DFT results

K3Ta2NbO9 (space group P4/mmm) / PBE0@PBE / calculated band gap: 4.15 eV
1H-CaAlSi (space group P6̄m2), biaxial ε∥ = +1%, (0001) plane / PBE / calculated band gap: 0.00 eV; vs expt.: unstrained CaAlSi (P-6m2): band gap 0 eV (a metal, no gap)
Zn₄S₃Se (space group Pm), under uniaxial strain of +0.75% in the [001] direction / HSE06@PBE / calculated band gap: 2.88 eV
CdCl₂ (cadmium chloride) (space group R3̄m), biaxial ε∥ = +2%, (0001) plane / HSE06@PBE / calculated band gap: 4.56 eV; vs expt.: unstrained CdCl2 (R-3m): band gap 6.4 eV (single crystal, near-normal-incidence reflectance)
Cs₂LiInCl₆ (space group P4/mmm), [110] axis strained by +3.6%, remaining dimensions unchanged / PBEsol / calculated band gap: 1.05 eV
CoBr₂ (cobalt(II) bromide), atomically thin sheet / LDA / calculated band gap: 0.00 eV
WS₂ (tungsten disulfide), atomically thin sheet / HSE06@PBE / calculated band gap: 2.54 eV
wurtzite aluminum arsenide / PBE+D2 / calculated band gap: 1.70 eV; vs expt.: AlAs (F-43m): band gap 2.17 eV (indirect, approximate)